[PET-MAD-S 1.6 (machine-learned potential)] φ-AgIn2, under 0.5 GPa pressure (remark: without LO-TO splitting): ω_max(Γ) = 172 cm^-1
[PET-MAD-S 1.6 (machine-learned potential)] Hf5BN4 (I4/m), at 6 GPa (remark: without LO-TO splitting): ω_max(Γ) = 701 cm^-1
[HSE] Ga4 Lu1 Ti2 (I4/mmm), under uniaxial strain of +3.6% in the [001] direction, other dimensions fixed (remark: without LO-TO splitting): ω_max(Γ) = 272 cm^-1
[GGA-PBEsol] Al4 Co3 Ru1 (P4/mmm) (remark: without LO-TO splitting): ω_max(Γ) = 419 cm^-1
[PET-OMAD-S+D3(BJ) (machine-learned potential)] B1 Cu2 Ga1 S4 (I-4), +1.5% uniaxial strain parallel to [100] (remark: without LO-TO splitting): ω_max(Γ) = 634 cm^-1
[MACE-MPA-0 (machine-learned potential)] Ga2 Sc1 Zr3 (P-4m2) (remark: without LO-TO splitting): ω_max(Γ) = 215 cm^-1
[Stillinger-Weber (force field)] Hg4SeTe3 (Pmm2) (remark: without LO-TO splitting): ω_max(Γ) = 203 cm^-1
[PET-OMAD-S (machine-learned potential)] In4 P1 Sb3 (Amm2) (remark: without LO-TO splitting): ω_max(Γ) = 278 cm^-1
[HSE] Ta2NbPd (P4/mmm) (remark: without LO-TO splitting): ω_max(Γ) = 228 cm^-1
[PET-MAD-S 1.6 (machine-learned potential)] As1 In5 P2 Sb2 (R3m) (remark: without LO-TO splitting): ω_max(Γ) = 318 cm^-1
[GGA-PBEsol] Bi2 Cl1 La1 O4 (P4/mmm) (remark: without LO-TO splitting): ω_max(Γ) = 505 cm^-1
[HSE] Cu1 Li1 Mg1 S4 Sn1 (I-4), +3% equibiaxial strain in (001), other strain components zero (remark: without LO-TO splitting): ω_max(Γ) = 332 cm^-1
[PET-OMat-S (machine-learned potential)] Al5 Hf1 Ni1 (P4/mmm) (remark: without LO-TO splitting): ω_max(Γ) = 362 cm^-1
[GGA-PBEsol] Cd1 Mg1 S1 Se1 (P-4m2) (remark: without LO-TO splitting): ω_max(Γ) = 346 cm^-1
[MACE-MPA-0 (machine-learned potential)] Li2 Na1 O9 (Imm2) (remark: doubtful: it relaxed to a cell whose proportions differ from the given one's by over 8%; without LO-TO splitting): ω_max(Γ) = 956 cm^-1
[PET-OMat-S (machine-learned potential)] magnesium metavanadate (MgV2O6) (C2/m), -2.4% biaxial strain parallel to (010) (remark: without LO-TO splitting): ω_max(Γ) = 967 cm^-1; vs measured: unstrained MgV2O6 (C2/m): highest zone-centre phonon 925 cm⁻¹ (powder, Raman)
[GGA-PBEsol] In1 Mg6 Sn1 (P4/mmm) (remark: without LO-TO splitting): ω_max(Γ) = 242 cm^-1
[r²SCAN] Ge2 Se3 Sr1 (P-3m1) (remark: without LO-TO splitting): ω_max(Γ) = 191 cm^-1
[AM05] rubidium hydride (RbH) (P6_3/mmc) (remark: without LO-TO splitting): ω_max(Γ) = 736 cm^-1
[r²SCAN] Ag2 In1 (Cmcm), +1.5% biaxial strain parallel to (001) (remark: doubtful: the k-mesh, or the interpolation on it, may be too coarse; without LO-TO splitting): ω_max(Γ) = 159 cm^-1
[GGA-PBEsol] As1 B2 P1 (P-4m2), -0.75% biaxial strain parallel to (100) (remark: without LO-TO splitting): ω_max(Γ) = 771 cm^-1
[GGA-PBEsol] V3Zn (P4/mmm) (remark: without LO-TO splitting): ω_max(Γ) = 309 cm^-1
[r²SCAN] Fe1 P1 Se1 (Pmn2_1) (remark: without LO-TO splitting): ω_max(Γ) = 409 cm^-1
[MACE-MPA-0+D3(BJ) (machine-learned potential)] S2 Sb2 Se1 (R3m) (remark: without LO-TO splitting): ω_max(Γ) = 268 cm^-1